Computed values

Calculations on orthorhombic Ti2Ag5Au [Cmmm, orthorhombic] with HSE06 (remark: doubtful) yield a volume of 18 Å³/atom.
Calculations on Cu2GaAlSe4 [I-4] with r²SCAN yield a volume of 22 Å³/atom.
With optB88-vdW, we obtain for CrB-type VB (ε_biax = +1.2% in the (100) plane) a volume of 9 Å³/atom. When unstrained VB (Cmcm) is measured, the volume is 9.16 Å³/atom (295 K, diffraction).
With PBEsol, we obtain for LaPtSbO6 [P312] (+1.6% biaxial strain in the (0001) plane) a volume of 14 Å³/atom.
Calculations on Ba2ZrSnO6 [I4/m] with vdW-DF-cx yield a volume of 15 Å³/atom.
With SCAN, we obtain for trigonal TiW2Mo2C5 [P3m1, trigonal] a volume of 10 Å³/atom.
With PBEsol, we obtain for rhombohedral In3Al2As3Sb2 [R3m, rhombohedral] (ε_biax = +3% in the (10-10) plane) a volume of 30 Å³/atom.
With PET-MAD-S 1.6+D3(BJ) (machine-learned potential), we obtain for rhombohedral Cd4HgTe5 [R3m, rhombohedral] a volume of 35 Å³/atom.
Calculations on monoclinic CaMgSc4In6 [C2/m, monoclinic] with PET-OMAD-S (machine-learned potential) yield a volume of 23 Å³/atom.
With r²SCAN-L, we obtain for cubic Nb2WAl [Fm-3m, cubic] a volume of 17 Å³/atom.
Calculations on Sn3NO4F3 [R3] with vdW-DF2 yield a volume of 19 Å³/atom.
With MACE-MPA-0 (machine-learned potential), we obtain for cubic ZnPd2Cu [Fm-3m, cubic] a volume of 14 Å³/atom.